Formula; Space group; System; Functional; Remark; Result; experimental value
HfSb2; P4/nmm, tetragonal; +4.5% shear deformation between [110] and [001]; HISS+SOC; -; "near-Fermi-level density of states (DOS, window half-width ≈ 0.2 eV) 0.271 states/eV per atom; strain energy per atom 4.233 meV atom⁻¹; shearing stress 1.381 GPa"; -
ordered PbSbO2Br0.5Cl0.5; Amm2, orthorhombic; uniaxial [001] strain of +0.8%; BEEF-vdW; -; mean atomic volume 21 Å³/atom; -
KNaLi2Be4Sb4; C2/m; -; PET-OMAD-S (machine-learned potential); -; "Voigt–Reuss–Hill shear modulus 22.54 GPa; E_Hill 56.22 GPa; ω_max(Γ) of the simulation cell 508.4 1/cm; polycrystalline Poisson's ratio ν (Hill average) 0.247; speed of sound (longitudinal, polycrystalline) 4.063 km/s; S-wave velocity of the polycrystalline material 2.355 km/s"; -
SiO2; Ibam, orthorhombic; uniaxial [100] strain of -3.6%; r²SCAN; -; "a-axis length 4.675 Å; lattice parameter b 10.74 Å; cell parameter along the c axis 8.932 Å; density ρ 2.669 g cm⁻³; average nearest-neighbor distance ⟨dNN⟩ 1.608 Å; d_min(O–first shell) 1.605 Å"; unstrained SiO2 (amorphous, fused quartz): density 2200 kg/m³ (298 K)
Pd2PtSi2; P4/mbm, tetragonal; -; HSE06; -; near-Fermi-level density of states (DOS, window half-width ≈ 0.2 eV) 0.124 states/eV per atom; -
CuAu-ordered InCuS2; P-4m2, tetragonal; -; SOGGA; -; bulk modulus 79 GPa; InCuS2 (I-42d): bulk modulus 75 GPa
YNbSi; P4/nmm; -; PET-OMat-S (machine-learned potential); -; "C11 107.1 GPa; C12 111.9 GPa; C13 64.89 GPa; C33 160.1 GPa; C44 56.30 GPa"; -
BiSn2Au; C2/m, monoclinic; -; PBEsol; -; mean atomic volume 26 Å³/atom; -
CdAg2GeCl6; R3, rhombohedral; cell parameters taken from Ag2PbGeCl6; PBEsol; -; "lowest zone-center optical phonon frequency (negative if imaginary) 21.52 1/cm; average high-frequency dielectric constant 4.518; orientationally averaged refractive index in the long-wavelength limit 2.126"; -
Cu2AgPS4; Pmn2_1, orthorhombic; uniaxial [010] strain of +2.4%; GLLB-SC; -; calculated minimum direct band gap 2.619 eV; -
SnAuAgLi2S4; I222, orthorhombic; -; r²SCAN; without LO-TO splitting; top zone-centre optical mode 345 1/cm; -
LuYO4; C2/m, monoclinic; -; r²SCAN; -; "Y–neighbour distance averaged over the 7 closest atoms 2.320 Å; Lu–neighbour distance averaged over the 7 closest atoms 2.285 Å"; -
CsLaTi2O6; C2/m; -; PBEsol; -; "lowest zone-center optical phonon frequency (negative if imaginary) -26.51 1/cm; average high-frequency dielectric constant 3.994; orientationally averaged refractive index in the long-wavelength limit 1.998"; -
trigonal BaSi2; P-3m1, trigonal; uniaxial [11-20] strain of -0.8%; PBEsol; -; "near-Fermi-level density of states (DOS, window half-width ≈ 0.2 eV) 0.362 states/eV per atom; mean carrier speed at the Fermi energy 5.928 10⁵ m/s; polarization-averaged intraband plasma energy 4.031 eV; ⟨ρλ⟩ (orientational average) 20.97 10⁻¹⁶ Ω m²; strain energy per atom 0.482 meV atom⁻¹; uniaxial stress (tension positive) -0.771 GPa"; -
ZrSi2C3; P3m1; -; PBEsol; doubtful; hole effective mass (harmonic mean over directions) 0.845 m_e; -
Ga4La; I4/mmm, tetragonal; -; MS-B86bl; -; mean atomic volume 21 Å³/atom; -
ordered Cd0.5Hg0.5S0.5Te0.5; Cm, monoclinic; +1.2% shear deformation between [010] and [001]; PET-OMAD-S (machine-learned potential); -; lowest zone-center optical phonon frequency (negative if imaginary) 19.16 1/cm; -
RbPSSe2; Immm; -; HSE06; -; calculated energy gap 2.3 eV; -
Zn5MgSe6; Cm, monoclinic; -; r2SCAN+D3(BJ); -; electron effective mass 0.14 m_e; -
MgCd3SeTe3; R3m; +3.6% shear strain between [11-20] and [0001]; r²SCAN; -; lowest zone-center optical phonon frequency (negative if imaginary) 23.72 1/cm; -
MgSrBa2; F-43m, cubic; -; PBEsol; -; bulk modulus 12 GPa; -
YBaTe2; P4/mmm, tetragonal; -; PBEsol; -; Debye characteristic temperature from elastic data 206.0 K; -
PtSnHf2Se8; P2/m, monoclinic; uniaxial [100] strain of +2.4%; rVV10; -; "near-Fermi-level density of states (DOS, window half-width ≈ 0.4 eV) 0.285 states/eV per atom; strain energy per atom 3.036 meV atom⁻¹; uniaxial stress (tension positive) 1.676 GPa"; -
AgNO3; P21212; -; HSE06+BSE; -; "Eb^exc of the direct-exciton ground state 1.454 eV; optical gap (lowest bright exciton) 2.688 eV"; -